{"compound": "trigonal ordered Ga0.375Al0.625P", "space_group": "P3m1, #156", "method": "PBEsol", "volume [Å³ per atom]": 20.3}
{"compound": "tetragonal PbZrO4", "space_group": "I-4m2, #119", "method": "LDA", "volume [Å³ per atom]": 14.9}
{"compound": "trigonal SiC", "space_group": "P3m1, #156", "system": "-1.5% [11-20] uniaxial strain", "method": "Vashishta (force field)", "volume [Å³ per atom]": 10.2, "lab value": "unstrained SiC (R3m): volume = 10.35 Å³/atom (diffraction)"}
{"compound": "rutile TaO2", "space_group": "P42/mnm", "method": "PBEsol", "volume [Å³ per atom]": 11.6, "lab value": "TaO2 (I41/a): volume = 11.31 Å³/atom (diffraction)"}
{"compound": "tetragonal NiPd2RuGe2", "space_group": "P-4m2, #115", "system": "+0.5% [001] uniaxial strain", "method": "PBEsol", "volume [Å³ per atom]": 14.1}
{"compound": "MgGeTe2", "space_group": "P63mc", "method": "r2SCAN+rVV10", "volume [Å³ per atom]": 31.8}
{"compound": "chalcopyrite GaAgTe2", "method": "HSE06", "volume [Å³ per atom]": 30.9, "lab value": "volume = 29.51 Å³/atom (diffraction)"}
{"compound": "cubic RhScSe", "space_group": "F-43m, #216", "method": "r²SCAN", "volume [Å³ per atom]": 18.5}